Formula, Space group, Case, Functional, Remark, Result, experimental value
NiAs-type IrSn, P63/mmc, -, DFT (PBEsol), -, formation energy -0.2 eV/atom, -
MoCoSi, F-43m, "neutral Si vacancy, 24-atom cell", DFT (PBE), -, mean outward shift of the defect site's first shell of neighbours 0.060 Å; largest shift of a host atom 0.068 Å, -
monoclinic AlGa2B3N6, "Cm, no. 8", -, DFT (r2SCAN), -, volume 8 Å³/atom, -
(110) cubic AuAgIn surface, "F-43m, no. 216", 11.3 Å film, PBE+D4, doubtful: it includes the strain energy of another functional's geometry, surface energy 0.9 J/m2, -
trigonal PbSiC2, "P3m1, no. 156", "point defect Ga_Pb (site 2 of 4), 8.33% Ga", DFT (PBE), doubtful, net spin moment of the cell 0.242 μB; largest spin moment on one atom 0.029 μB, -
(10-11) rhombohedral AgAl surface, "R-3m, no. 166", 7.7 Å film, DFT (PBE), -, work function 4.1 eV, -
(010) orthorhombic NiSi2P3 surface, "Imm2, no. 44", 11.1 Å film, DFT (PBEsol), -, surface energy 0.9 J/m2, -
Al2Cu, Immm, "Ga substituting for Al, 1 in 18", DFT (PBEsol), -, substitution energy 0.0 eV, -
MgZn2Te3, P-4m2, "neutral Zn vacancy (site 1 of 2), 24-atom cell, from the pure elements", DFT (LDA), doubtful: it includes the strain energy of another functional's geometry, formation energy 2.5 eV, -
(010) monoclinic ordered Sc0.5In0.5N surface, "C2/m, no. 12", 8.2 Å film, DFT (PBEsol), doubtful: it includes the strain energy of another functional's geometry, surface energy 2.4 J/m2, -
Cd2SSe, Cm, -, DFT (r2SCAN), -, volume 27 Å³/atom, -
rhombohedral RuRh, "R-3m, no. 166", -, PW91, doubtful: it includes the strain energy of another functional's geometry, formation energy 0.1 eV/atom, -
TiMoSi4, F222, "W substituting for Mo, 1 in 6", DFT (PBEsol), -, lattice constant a 4.649 Å; lattice constant b 8.174 Å; lattice constant c 8.520 Å; mean distance from the doped site to its 10 nearest neighbours 2.648 Å; change in volume per atom 0.044 %, -
monoclinic Hf2ZrCN2, "Pm, no. 6", -, DFT (PBEsol), -, density 11.46 g/cm³; mean distance to the nearest neighbour 2.256 Å; lattice constant a 5.578 Å; lattice constant b 3.222 Å; lattice constant c 7.874 Å; β of the conventional cell 90.06 °, -
trigonal Ga2Al2N3As, "P3m1, no. 156", "point defect Vac_Ga^{×} (next to 4 N), 32-atom cell", DFT (PBE), doubtful, density of states within about 0.4 eV of the Fermi level 0.083 states/eV per atom, -
(110) half-Heusler HfNiSi surface, -, 10.1 Å film, rSCAN, doubtful: it includes the strain energy of another functional's geometry, surface energy 2.5 J/m2, -
(010) monoclinic ordered GeS0.4Te0.6 surface, "Cm, no. 8", 4.0 Å film, DFT (PBEsol), -, ionization potential 5.0 eV, -
(100) tetragonal PdAu surface, "P4/nmm, no. 129", 4.3 Å film, DFT (PBE), -, mean distance to the nearest neighbour 2.745 Å; distance between the film's outermost nuclei 2.900 Å; shortest distance between two atoms 2.620 Å, -
monoclinic InGaO3, C2/m, "(100) surface, 6.4 Å film", HSE06@PBE, "doubtful: the step to a band edge, which was taken from another method's bands, may not hold here", ionization potential 8.0 eV, -
Cu, Fm-3m, -, DFT (PBE), -, volume 12 Å³/atom, volume 11.60 Å³/atom (diffraction)
NbS2, R-3m, "sheet, 2 layers", PBE+D3(BJ), -, mean distance to the nearest neighbour 2.469 Å; height between the outermost atoms 9.079 Å; mean spacing of the layers 5.971 Å, -
(010) orthorhombic IrCu3Al5 surface, "Imm2, no. 44", 19.5 Å film, DFT (PBE), "doubtful: the k-mesh, or the interpolation on it, may be too coarse", density of states within about 0.2 eV of the Fermi level 0.368 states/eV per atom, -
monoclinic InGaAl2P3N, "Pm, no. 6", -, DFT (PBE), -, energy of mixing from InGaAl2N4 and InGaAl2P4 in the Pm structure 113.7 meV/atom, -
NiAs2, Fm-3m, "(111) surface, 6.7 Å film", PW91, doubtful, density of states within about 0.2 eV of the Fermi level 0.313 states/eV per atom, -